First-principles data

Crystal  Space group  Case  Theory  Remark  Result  experiment
MoSeS  C2/m  +2% biaxial strain in the (100) plane  r2SCAN+D3(BJ)  -  hole eff. mass (directional harmonic avg.) 0.736 m_e; energy relative to the unstrained structure 11.40 meV per atom; mean in-plane normal stress in the tension-positive convention 4.770 GPa  -
HfTiTaN3  P-3m1  P-3m1 configuration, 0% heteroatomic pairs  DFT (LDA)  -  mass per unit volume 12.21 g/cc; mean distance to the closest neighbouring atom 2.155 angstrom; unit-cell parameter a 3.065 angstrom; length of lattice vector c 15.02 angstrom  -
PbMnCO4  Pnma  -  PBE+U  -  unit-cell parameter a 7.148 angstrom; b-axis lattice constant 6.468 angstrom; length of lattice vector c 8.776 angstrom  -
GeSc2Sb2Te7  P3m1  -  DFT (LDA)  doubtful: the gap is so narrow that the bands may be inverted  electron effective mass 2.33 m_e  -
Be7EuAu3  R-3c  -  PBE+U  -  total magnetic moment per atom 0.64 Bohr magnetons per atom  -
manganese aluminum boride MAB phase  -  -  DFT (PBE)  -  D(E) averaged from about 0.2 eV below to about 0.2 eV above EF 0.507 states/eV per atom; spin polarization near the Fermi level 30.58 %; maximum local spin moment 0.413 μB  ordered moment 0.71 μB (for Mn, 1.6 K, neutron powder diffraction)
NbWTe4  -  sheet, uniaxial strain εyy = +3%, y in-plane and ⊥ shortest lattice vector  DFT (PBEsol)  -  unit-cell parameter a 3.489 angstrom; b-axis lattice constant 6.295 angstrom; mean distance to the closest neighbouring atom 2.734 angstrom; separation of the outermost nuclei along the surface normal 3.809 angstrom; distance from tungsten to the closest atom in its first coordination shell 2.725 angstrom; maximum first-shell bond length around tungsten 2.732 angstrom  -
Sr4NiMoO8  Cmmm  -  PBE+U  -  V/N 14.2 A^3/atom  -
SnSi5  P3m1  -  DFT (PBE)  doubtful: the gap is so narrow that the bands may be inverted  electron effective mass 0.29 m_e  -
In3Ga3NSb5  Cm  -  PET-OMAD-S (machine-learned potential)  -  B0 51 GPa  -
Hf3Zr2N5  Immm  -  PET-OMat-S (machine-learned potential)  -  E_form -1.82 eV per atom  -
ordered Mg0.5Cd0.5Se  P3m1  -  DFT (r2SCAN)  without LO-TO splitting  ω_max(Γ) 275 cm⁻¹  -
Cu6PtGa  P4/mmm  -  DFT (PBE)  -  unit-cell parameter a 3.761 angstrom; length of lattice vector c 7.317 angstrom; mass per unit volume 10.37 g/cc; mean distance to the closest neighbouring atom 2.615 angstrom; distance from platinum to the closest atom in its first coordination shell 2.640 angstrom; maximum first-shell bond length around platinum 2.659 angstrom  -
ordered Sn0.25Si0.75C  P-43m  uniaxial [111] strain of -3.6%, laterally clamped  GFN1-xTB (tight binding)  -  calculated electronic band gap 1.89 eV  -
Pr2NiTiO6  Fm-3m  -  PET-OMat-S (machine-learned potential)  -  B0 172 GPa  -
ordered AlP0.8As0.2  Imm2  uniaxial [100] strain of -1%  DFT (r2SCAN)  -  V/N 20.9 A^3/atom  -
MgPbZnS3  Imm2  at 2 GPa  DFT (PBE)  -  maximum first-shell bond length around magnesium 2.836 angstrom; volume change -3.063 %  -
CrFe2  Fmmm  -  DFT (PBEsol)  -  D(E) averaged from about 0.4 eV below to about 0.4 eV above EF 0.985 states/eV per atom; maximum local spin moment 1.990 μB  -
PdPtGeSi  P4mm  -  DFT (PBEsol)  -  E_form -0.51 eV per atom  -
ordered AlAs0.5Sb0.5  Cm  -  DFT (r2SCAN)  -  calculated electronic band gap 0.82 eV  -
NbReS2Se2  P3m1  -  r2SCAN+rVV10  -  D(E) averaged from about 0.2 eV below to about 0.2 eV above EF 0.735 states/eV per atom  -
ScZnInO4  R3m  -  DFT (PBEsol)  -  electron effective mass 0.26 m_e  -
ZnS  P3m1  -  DFT (PBE)  -  V/N 20.2 A^3/atom  ZnS (P63mc): volume 19.81 Å³/atom (diffraction)
CoVO4  Cmmm  -  SevenNet-0 (machine-learned potential)  -  V/N 10.2 A^3/atom  -